How well do first-principles methods describe Ca2V(HPO4)2(PO4)·H2O (C2/c)?

### Volume
| source | value | notes |
|---|---|---|
| lab | 10.66 Å³/atom | 296 K, diffraction |
| r2SCAN+U | 10.59 Å³/atom | calculated |